formula; symmetry; system; theory; remark; result; experimental value
ordered W0.5Mo0.5Se0.5TeS0.5; #156; -; rev-vdW-DF2; -; "cell parameter a 3.383 Å; lattice parameter c 13.32 Å; density 8.129 g/cm³; average distance from each atom to its closest neighbor 2.573 Å; minimum first-shell coordination distance d_min of Se 2.552 Å; first-shell Se bond distance (max.) 2.552 Å"; -
Ge2SbGaTe5; #156; -0.8% equibiaxial strain in (0001); MS2; -; D(E) averaged from about 0.2 eV below to about 0.2 eV above E_F 0.308 states/eV per atom; -
1T-titanium ditelluride; -; -; vdW-DF-cx; -; "D(E) averaged from about 0.2 eV below to about 0.2 eV above E_F 0.467 states/eV per atom; mean magnitude of the group velocity on the Fermi surface 4.201 10⁵ m/s"; -
HfPt2SSe5; -; free-standing 2D crystal, uniaxial strain of +2% parallel to the shortest primitive vector; HSE06@PBE; -; calculated band gap 1.38 eV; -
NiCr2S2O10; P-1; -; PBE+U; -; V/N 11.9 Å³/atom; -
Li2AgVO3; P42/mnm; -; r2SCAN meta-GGA; -; total magnetic moment per atom 0.20 μB/atom; -
ordered Si0.5Ge0.5; #156; +2% biaxial strain parallel to (10-10), zero out-of-plane strain; GFN1-xTB (tight binding); doubtful: the gap is so narrow that the bands may be inverted; hole eff. mass (directional harmonic avg.) 0.138 m_0; -
AlTiCN; #123; -; LAK; -; D(E) averaged from about 0.2 eV below to about 0.2 eV above E_F 0.045 states/eV per atom; -
ordered Cd0.5Zn0.5Se0.5Te0.5; #156; uniaxial [1-100] strain of -4.5%, laterally clamped; PET-MAD-S 1.6 (machine-learned potential); -; lowest optical phonon frequency at Γ (imaginary shown as negative) 35.95 cm-1; -
ordered Sr0.5Ca0.5Zr0.5Ti0.5O3; #85; -; DFT (PBE); -; E_f -3.19 eV/atom; -
LaPd2Sb2; #129; -0.5% equibiaxial strain in (100); r2SCAN meta-GGA; -; "lattice parameter c 10.36 Å; density 8.639 g/cm³; average distance from each atom to its closest neighbor 2.794 Å; minimum first-shell coordination distance d_min of Sb 2.600 Å; first-shell Sb bond distance (max.) 2.695 Å; perpendicular strain ε_⊥ along the (100) normal 0.625 %"; unstrained LaPd2Sb2 (CaBe2Ge2 type, P4/nmm): a = 4.568, c = 10.266 Å (polycrystal, x-ray diffraction)
Fe6Co6PtNi; #99; +1% equibiaxial strain in (100); DFT (PBE); -; total magnetic moment per atom 2.01 μB/atom; -
IrRhCo8; #156; +0.75% equibiaxial strain in (0001); DFT (PBE); -; "cell parameter a 2.606 Å; lattice parameter c 20.27 Å; density 10.67 g/cm³; average distance from each atom to its closest neighbor 2.504 Å; minimum first-shell coordination distance d_min of Ir 2.606 Å; first-shell Ir bond distance (max.) 2.621 Å"; -
NiAs-type PtSn; -; +2% axial strain in the [1-100] direction; DFT (PBEsol); -; "cell parameter a 4.173 Å; lattice parameter c 5.429 Å; density 12.95 g/cm³; average distance from each atom to its closest neighbor 2.731 Å; minimum first-shell coordination distance d_min of Sn 2.747 Å; first-shell Sn bond distance (max.) 2.751 Å"; "unstrained PtSn (niggliite, nickeline group, P63/mmc): density = 13.18 g/cm³; unstrained PtSn (P63/mmc): a = 4.108, c = 5.45 Å (diffraction)"
MoCo2Ni; #25; -; RPBE; -; "D(E) averaged from about 0.2 eV below to about 0.2 eV above E_F 1.189 states/eV per atom; mean magnitude of the group velocity on the Fermi surface 2.392 10⁵ m/s; spin polarization around the Fermi energy -21.47 %; highest spin magnetic moment among all atomic sites 1.385 μ_B"; -
Zr2TaTiSi4; #6; +1% axial strain in the [100] direction; DFT (PBEsol); -; calculated band gap 0.00 eV; -
Cr3P; I-4; +1.5% biaxial strain in the (001) plane, other dimensions held; DFT-LDA; doubtful: the average over energy may be far from the value at the Fermi level itself, and can even change the other way; D(E) averaged from about 0.4 eV below to about 0.4 eV above E_F 1.052 states/eV per atom; -
SnWS4; #10; -; r²SCAN+rVV10; -; D(E) averaged from about 0.2 eV below to about 0.2 eV above E_F 0.260 states/eV per atom; -
PtCdPb; #215; -; RPBE; doubtful; total energy with respect to the F-43m-ordered phase 33.77 meV atom⁻¹; -
Co2Si (dicobalt silicide); #194; at 16 GPa; DFT (PBEsol); -; "cell parameter a 3.779 Å; lattice parameter c 4.722 Å; density 8.299 g/cm³; average distance from each atom to its closest neighbor 2.242 Å"; Co2Si (C37, Pnma) at ambient pressure: density = 7.28 g/cm³
pyrite-type iridium oxide; -; -; vdW-DF-C09; -; "longitudinal acoustic velocity (polycrystalline average) 6.419 km s⁻¹; polycrystalline transverse sound velocity 3.404 km s⁻¹; Debye characteristic temperature from elastic data 532.8 K"; -
B1 indium nitride; -; -; LAK; doubtful: the cell isn't fully relaxed; V/N 12.9 Å³/atom; InN (P63mc): volume = 15.39 Å³/atom (diffraction)
La2MnAlO6; P4/mmm; -; PET-OMat-S (machine-learned potential); -; V/N 11.6 Å³/atom; -
ErCd; #221; -; DFT-LDA; -; total magnetic moment per atom 1.16 μB/atom; -
ordered GaSe0.5S0.5; #156; -3% equibiaxial strain in (0001); HSE06@PBE; -; calculated band gap 2.24 eV; -
ZnGa2; #123; -; DFT (PBE); without LO-TO splitting; highest-frequency Γ mode without LO–TO splitting 189 cm-1; -
KBiTi2O6; #123; -; MACE-MPA-0 (machine-learned potential); -; E_f -2.54 eV/atom; -
Nb3V3Ru2; #160; -; r²SCAN+rVV10; -; D(E) averaged from about 0.2 eV below to about 0.2 eV above E_F 0.631 states/eV per atom; -
InSbSeTe2; -; free-standing 2D crystal; DFT (PBE); doubtful; ionization potential (IP) 4.94 eV; -
FePtPdNi; #47; -4.5% equibiaxial strain in (010); DFT (PBE); -; "D(E) averaged from about 0.2 eV below to about 0.2 eV above E_F 0.864 states/eV per atom; mean magnitude of the group velocity on the Fermi surface 3.149 10⁵ m/s; spin polarization around the Fermi energy -53.06 %; highest spin magnetic moment among all atomic sites 3.086 μ_B"; -
In3Al2GaSe4Te2; -; free-standing 2D crystal, uniaxial strain of +1.5% parallel to the shortest primitive vector; PBE+D4; -; EA 4.09 eV; -
LiTaO3 (lithium tantalate); #63; -; MACE-MPA-0+D3(BJ) (machine-learned potential); -; V/N 14.3 Å³/atom; LiTaO3 (R3c): volume = 10.56 Å³/atom (diffraction)